Simulation summary

Q: What does HSE06 give for GeSeS [I212121]?
A: The calculated band-gap energy is 2.88 eV.

Task: estimate the G0W0@r²SCAN result for sodium magnesium chloride (Na2MgCl4) [Pbam, No. 55].
Answer: onset energy of fast electron-initiated impact ionization (G0W0) 13.2 eV, G0W0 onset of fast hole-initiated impact ionisation 13.2 eV, electron lifetime τ(Ec + 15 eV) from G_0W_0 2.89 fs and calculated G0W0 band gap used for the impact ionization rates 8.31 eV

Task: estimate the r2SCAN result for zinc molybdenum nitride (ZnMoN2) [P63mc, No. 186].
Answer: calculated band-gap energy 0.06 eV

Q: What does r2SCAN give for Na3BS3 [C2/c, No. 15]?
A: The magnetic moment is 0.00 μ_B/atom.

Q: What does r2SCAN give for Ag4(SO4)Te [P213]?
A: The E_f is -0.75 eV atom⁻¹.

Task: estimate the HSE06 result for KAs4O6N3 [P6/mmm, No. 191].
Answer: calculated smallest direct band-gap energy Eg,dir 4.45 eV

Task: estimate the HSE06 result for barium tantalum oxide (BaTa2O6) [Pbam, No. 55].
Answer: magnetic moment 0.00 μ_B/atom

Task: estimate the r2SCAN result for IrAg8 intermetallic [I4/mmm, No. 139].
Answer: shear modulus G 34 GPa and Young's modulus 94 GPa

Q: What does r²SCAN+rVV10 give for indium tin telluride (In2SnTe) [I-42d, No. 122]?
A: The density ρ is 5.51 g cm⁻³, the energy relative to competing phases is 21 meV/atom and the cohesive energy of the solid is 3.02 eV atom⁻¹.

Q: What does r2SCAN give for coesite (SiO2)?
A: The E_f is -3.01 eV atom⁻¹.
When it is measured, the formation enthalpy is -907.7 kJ/mol, or -3.136 eV/atom (298.15 K, lead borate solution calorimetry against quartz).

Task: estimate the r2SCAN result for a (081)-oriented surface of vanadium molybdenum boride (V3Mo2B6) [Cmmm, No. 65].
Answer: workfunction 4.72 eV

Q: What does r2SCAN give for a (01-18)-oriented surface of Fe2Co2Al intermetallic [R-3m, No. 166]?
A: The surface energy σ is 2.60 J m-2.